| crystal | space group | functional | remark | result | lab value |
|---|---|---|---|---|---|
| Ba2CoWO6 | Fm-3m | HSE06+D3 | in its own antiferromagnetic order | magnetic moment 0.0 μB per atom | saturation moment per atom 0.21 μB (in a saturating field, 1.6 K, pulsed-field magnetization) |
| chalcopyrite CdSnAs2 | I-42d | r2SCAN+D4 | - | calculated band gap 0.0 eV | band gap 0.26 eV |
| beta-PbO<sub>2</sub> | - | MACE-MPA-0 (a learned potential that was trained on PBE), at its own relaxed structure and not DFT's | - | volume 15 Å³ per atom | volume 13.88 Å³/atom (diffraction) |
| CsCuZrS<sub>3</sub> | Cmcm | LAK | - | volume 25 Å³ per atom | - |
| LuCo<sub>3</sub>B<sub>2</sub> | P6/mmm | RPBE | - | volume 11 Å³ per atom | volume 10.77 Å³/atom (diffraction) |
| NaInSe2 | R-3m | rev-vdW-DF2 | - | lattice constant a 4.008 Å; lattice constant c 20.931 Å | a = 3.972, c = 20.89 Å (powder, X-ray diffraction) |
| bromargyrite (AgBr) | - | vdW-DF3-opt2 | - | longitudinal speed of sound 3.06 km/s; transverse speed of sound 1.25 km/s; Debye temperature 143 K | longitudinal speed of sound 2.9 km/s, Debye temperature 144 K (298 K, calorimetric, room temperature fit) |
| defect chalcopyrite ZnGa<sub>2</sub>Se<sub>4</sub> | - | revTPSS | - | lattice constant a 5.559 Å; lattice constant c 10.930 Å | a = 5.496, c = 10.99 Å (defect chalcopyrite, 298 K, structure uncertain) |
| Cs2CrO4 | Pnma | LAK | - | formation energy -2.2 eV per atom | formation enthalpy -1429 kJ/mol (orthorhombic) |
| Ti<sub>4</sub>O<sub>7</sub> | P-1 | rev-vdW-DF2 | - | volume 11 Å³ per atom | volume 10.59 Å³/atom (diffraction) |
| Gd<sub>3</sub>Ga<sub>5</sub>O<sub>12</sub> garnet | - | vdW-DF2 | - | lattice constant a 12.729 Å | a = 12.383 Å (cubic, single crystal) |
| K<sub>2</sub>EuSiSe<sub>5</sub> | P2<sub>1</sub>/c | revPBE+D3 | in its own antiferromagnetic order | magnetic moment 0.0 μB per atom | - |